{"formula": "In4Ga4SSe7", "sg": "Pm", "case": "-1.2% uniaxial strain along [010]", "xc": "PBE+D3(BJ)", "volume [Å³/atom]": 26.4}
{"formula": "Sc2GeHfO7", "sg": "Cm, No. 8", "xc": "DFT (r2SCAN)", "volume [Å³/atom]": 13.5}
{"formula": "Hg4CBr4", "sg": "I4/mmm, No. 139", "xc": "DFT (PBE)", "volume [Å³/atom]": 23.5}
{"formula": "ordered HgSe0.75Te0.25", "sg": "Pmm2, No. 25", "xc": "DFT (r2SCAN)", "volume [Å³/atom]": 31.1}
{"formula": "ZrSnS4", "sg": "P3m1", "xc": "PBE+D3(BJ)", "volume [Å³/atom]": 22.4}
{"formula": "cubic K2SnCl6", "xc": "DFT (PBE)", "volume [Å³/atom]": 29.8, "measured": "volume 27.64 Å³/atom (diffraction)"}
{"formula": "ZrCrN2", "sg": "P4/mmm, No. 123", "case": "+1.5% (001) biaxial strain", "xc": "DFT (PBEsol)", "volume [Å³/atom]": 10.8}
{"formula": "ordered Ta0.5Nb0.5Co2", "sg": "R-3m, No. 166", "case": "+1.5% (0001) biaxial strain", "xc": "MACE-MPA-0 (machine-learned potential)", "volume [Å³/atom]": 13.0}
{"formula": "GaBNAs", "sg": "Pmm2, No. 25", "xc": "DFT (PBEsol)", "volume [Å³/atom]": 13.4}
{"formula": "chalcopyrite MgSnAs2", "xc": "DFT (PBEsol)", "volume [Å³/atom]": 27.6}
{"formula": "Pb3SnTi2O9", "sg": "P4/mmm, No. 123", "xc": "DFT (PBE)", "volume [Å³/atom]": 13.0}
{"formula": "LaYO3", "sg": "P-3m1, No. 164", "case": "-0.5% (10-10) biaxial strain", "xc": "DFT (r2SCAN)", "volume [Å³/atom]": 14.9}
{"formula": "CdZn3S3Se", "sg": "R3m, No. 160", "case": "+1% (0001) biaxial strain", "xc": "Stillinger-Weber (force field)", "volume [Å³/atom]": 22.1}
{"formula": "MgO", "sg": "P63mc", "xc": "SevenNet-l3i5 (machine-learned potential)", "volume [Å³/atom]": 12.3, "measured": "MgO (Fm-3m): volume 9.34 Å³/atom (diffraction)"}
{"formula": "ZnSe", "sg": "P63/mmc", "xc": "DFT (LDA)", "volume [Å³/atom]": 17.8, "measured": "ZnSe (F-43m): volume 22.76 Å³/atom (diffraction)"}
{"formula": "Ta2NbSbO10", "sg": "Pm", "xc": "PET-OMAD-S (machine-learned potential)", "volume [Å³/atom]": 13.8}
{"formula": "Pb2BiTaO6", "sg": "Pmm2, No. 25", "xc": "vdW-DF-cx", "volume [Å³/atom]": 16.9}
{"formula": "WTaAg2", "sg": "Imm2, No. 44", "xc": "EAM (force field)", "volume [Å³/atom]": 17.3}
{"formula": "AlP", "sg": "P-6m2, No. 187", "xc": "DFT (LDA)", "volume [Å³/atom]": 19.5}
{"formula": "Fe2BSb", "sg": "P21, No. 4", "case": "+2.25% (001) biaxial strain", "xc": "DFT (PBE)", "volume [Å³/atom]": 14.3}
{"formula": "ordered Sn0.5Ge0.25Si0.25", "sg": "Pmm2, No. 25", "case": "-0.5% (001) biaxial strain", "xc": "PET-OMat-S (machine-learned potential)", "volume [Å³/atom]": 28.7}
{"formula": "Cu2CdSnTe2S2", "sg": "Fmm2, No. 42", "xc": "DFT (r2SCAN)", "volume [Å³/atom]": 25.5}
{"formula": "alpha-AlF3", "xc": "DFT (r2SCAN)", "volume [Å³/atom]": 10.7, "measured": "volume 10.90 Å³/atom (diffraction)"}
{"formula": "Nb3AsP2", "sg": "C2", "xc": "PET-OMAD-S (machine-learned potential)", "volume [Å³/atom]": 16.1}